{"compound": "Nb₂Cr₃Si", "space_group": "P6₃/mmc, hexagonal", "method": "DFT-r2SCAN", "density [g/cm3]": 7.48, "energy relative to competing phases [meV/atom]": 94, "cohesive energy [eV atom⁻¹]": 4.90, "N(E_F) [per eV per atom]": 0.38}
{"compound": "Ta4Pd", "space_group": "I4/mmm", "method": "DFT-r2SCAN", "heat of formation [eV atom⁻¹]": -0.10}
{"compound": "BaAgAsS3", "space_group": "P21/c", "method": "DFT-HSE06", "calculated band gap [eV]": 2.80}
{"compound": "AgHgI₂", "space_group": "P-1, triclinic", "method": "HSE06+D3", "net magnetic moment μ [μ_B/atom]": 0.00}
{"compound": "Ba₂MgMoO₆", "space_group": "Fm-3m, cubic", "experiment": "band gap 2.7 eV (powder, diffuse reflectance)", "method": "DD-r2SCANH with spin-orbit coupling", "calculated band gap [eV]": 4.21}
{"compound": "Sr₂CeZrO₆", "space_group": "P2₁/c, monoclinic", "method": "DFT-HSE06", "calculated minimum direct band gap [eV]": 4.36, "calculated E_g (with SOC) [eV]": 4.24}
{"compound": "NiGaF₇", "space_group": "P-1, triclinic", "method": "r2SCAN+rVV10", "bulk modulus B_0 [GPa]": 43}
{"compound": "Ru₉Al₇", "space_group": "Pm-3m, cubic", "method": "DFT-PBEsol", "bulk modulus B_0 [GPa]": 232}
{"compound": "CaNiVO₅", "space_group": "P-1, triclinic", "method": "r2SCAN+U", "density [g/cm3]": 4.04, "N(E_F) [per eV per atom]": 0.06}
{"compound": "Mg₁₀Cd₄SnTe₁₆", "space_group": "Imm2, orthorhombic", "method": "r2SCAN+rVV10", "shear modulus G [GPa]": 13, "Young's modulus [GPa]": 34}
{"compound": "MnBrCl", "space_group": "Pmmn", "system": "(100) surface", "method": "r2SCAN+rVV10", "surface energy σ [J/m^2]": 0.20}
{"compound": "Cu₈SnS₆", "space_group": "Pmn2₁, orthorhombic", "method": "DFT-r2SCAN", "net magnetic moment μ [μ_B/atom]": 0.00}
{"compound": "Bi₄Ge₅BO₁₇F", "space_group": "P1, triclinic", "method": "r2SCANh", "calculated band gap [eV]": 4.37}
{"compound": "Sc₂Co₃Al₉(312)", "space_group": "C2/c, monoclinic", "system": "without spin polarization", "method": "DFT-r2SCAN", "surface energy σ [J/m^2]": 2.01}
{"compound": "Ag₇Zr₄O₁₂", "space_group": "P31m, trigonal", "method": "DFT-r2SCAN", "heat of formation [eV atom⁻¹]": -1.95}
{"compound": "Zn2NF", "space_group": "I-42d", "method": "r2SCAN+rVV10", "volume [A^3/atom]": 13.0}
{"compound": "Li₄Sc₃Zr₇Ir₈Cu₃Sn₆Sb₄(20-1)", "space_group": "Cm, monoclinic", "method": "DFT-r2SCAN", "remark": "may be polar", "surface energy σ [J/m^2]": 1.67}
{"compound": "Ba3NTe", "space_group": "P63/mmc", "system": "(11-20) surface", "method": "DFT-r2SCAN", "work function Φ [eV]": 2.34}
{"compound": "Ag₂GaAl₂C", "space_group": "P-3m1, trigonal", "method": "DFT-r2SCAN", "volume [A^3/atom]": 14.7}
{"compound": "HfMnIr₂", "space_group": "Fm-3m, cubic", "method": "DFT-r2SCAN", "volume [A^3/atom]": 15.9}
{"compound": "Zr₂SiSeS", "space_group": "P4/nmm, tetragonal", "method": "DFT-r2SCAN", "net magnetic moment μ [μ_B/atom]": 0.00}
{"compound": "Cs₅H₄", "space_group": "P-3m1, trigonal", "method": "DFT-r2SCAN", "volume [A^3/atom]": 39.0}
{"compound": "ordered Zr₀.₅Ti₀.₅O₂", "space_group": "I-4m2, tetragonal", "method": "r2SCAN+rVV10", "volume [A^3/atom]": 12.8}
{"compound": "ZrSn3O8", "space_group": "Cmmm", "method": "DFT-HSE06", "calculated band gap [eV]": 3.78}
{"compound": "Ac₃BiO(100)", "space_group": "Pm-3m, cubic", "method": "r2SCAN+rVV10", "surface energy σ [J/m^2]": 0.55}
{"compound": "PtZn", "space_group": "F-43m, cubic", "method": "r2SCAN+rVV10", "density [g/cm3]": 10.07, "energy relative to competing phases [meV/atom]": 1061, "cohesive energy [eV atom⁻¹]": 3.47, "N(E_F) [per eV per atom]": 0.19}
{"compound": "fcc Ni", "experiment": "bulk modulus 186 GPa (isothermal)", "method": "DFT-r2SCAN", "bulk modulus B_0 [GPa]": 219}
{"compound": "Cs₄TiSiAs₄", "space_group": "I222, orthorhombic", "method": "DFT-HSE06", "calculated minimum direct band gap [eV]": 1.39, "calculated E_g (with SOC) [eV]": 1.29}
{"compound": "GaGeH₃CO₃", "space_group": "R-3, rhombohedral", "method": "DFT-HSE06", "calculated minimum direct band gap [eV]": 5.58}
{"compound": "Sb₂SeS₂(100)", "space_group": "C2/m, monoclinic", "method": "r2SCAN+rVV10", "ionization potential (IP) [eV]": 5.63}
{"compound": "HfTaMoC3", "space_group": "R3m", "method": "a learned potential, on a structure that the potential relaxed and DFT didn't", "volume of the MLFF-optimized structure without DFT optimization [A^3/atom]": 11.08, "formation energy from a machine-learning potential on its own relaxed structure without DFT relaxation [eV atom⁻¹]": -0.598, "energy relative to competing phases from a machine-learning potential, on a geometry optimized with the potential but not with DFT [meV/atom]": 105}
{"compound": "NaCa₂ScSb₂N₆", "space_group": "C2/m, monoclinic", "method": "r2SCAN+rVV10", "net magnetic moment μ [μ_B/atom]": 0.00}